formula  space group  system  observed  theory  remark  result
beta-gallium nitride  -  +1% biaxial strain in the (110) plane  unstrained GaN (P63mc): volume 11.52 Å³/atom (diffraction)  r2SCAN meta-GGA  -  volume 11.5 Å³/atom
MgPbS2  P4/mmm  -  -  r2SCAN meta-GGA  -  density 5.381 g/cm³; mean distance to the nearest neighbour 2.834 Å; lattice constant a 4.012 Å; lattice constant c 5.667 Å; mean distance from the Pb site to its 6 nearest neighbours 2.836 Å
Ta₄WTi₂C₇  Cm, monoclinic  -2.4% biaxial strain in the (001) plane  -  DFT (PBE)  doubtful: the average over energy may be far from the value at the Fermi level itself, and can even change the other way  density of states within about 0.4 eV of the Fermi level 0.321 states/eV per atom
Sn₂PbSi  P-4m2, tetragonal  on the lattice of Sn2GeSi  -  BLYP  doubtful  density of states within about 0.2 eV of the Fermi level 0.083 states/eV per atom
Ge₃Si₂  R3m, rhombohedral  -2.4% biaxial strain in the (0001) plane  -  GFN1-xTB (tight binding)  -  energy relative to the unstrained cell 13.96 meV/atom; mean in-plane stress, positive in tension -4.084 GPa
tin sesquioxide (Sn₂O₃)  P2₁/c, monoclinic  -  -  r2SCAN meta-GGA  -  hole mass (harmonic mean over directions) 1.440 m_e
Mg₂CdZn₅Se₈  R3m, rhombohedral  -3% biaxial strain in the (0001) plane  -  DFT (PBE)  -  volume 24.2 Å³/atom
In₆SSe₂Te₆  -  2D sheet  -  PBE+D3(BJ)  doubtful  work function 5.26 eV
Cs₂PtC₂  P-3m1, trigonal  +4.5% uniaxial strain along [0001]  -  SCAN  -  calculated smallest direct gap 1.820 eV
BaSrZr₂O₆  Fm-3m, cubic  -  -  PW91  doubtful: it includes the strain energy of another functional's geometry  formation energy -3.52 eV/atom
MgZnGaAl₃O₈  R3m, rhombohedral  -  -  PBE0@PBE  -  calculated smallest direct gap 6.554 eV
rock-salt titanium nitride  -  -  volume 9.51 Å³/atom (diffraction)  SCAN  -  volume 9.5 Å³/atom
Hf₃Te₄  R-3m, rhombohedral  -1.5% biaxial strain in the (0001) plane  -  rev-vdW-DF2  -  density of states within about 0.2 eV of the Fermi level 0.830 states/eV per atom
Na₃Fe₂O₄  Cmcm, orthorhombic  -  -  PBE+U  -  lattice constant a 5.806 Å; lattice constant b 8.211 Å; lattice constant c 10.91 Å
IrPtNi2Si4  Pm  -1% biaxial strain in the (100) plane  -  DFT (PBE)  -  lattice constant a 5.388 Å; lattice constant b 3.459 Å; lattice constant c 5.816 Å; density 9.451 g/cm³; mean distance to the nearest neighbour 2.357 Å; shortest distance from Ir to its first shell of neighbours 2.336 Å
BaSr₂Cl₆  P-6, hexagonal  -1.5% biaxial strain in the (0001) plane  -  r2SCAN meta-GGA  -  energy relative to the unstrained cell 3.072 meV/atom; mean in-plane stress, positive in tension -1.160 GPa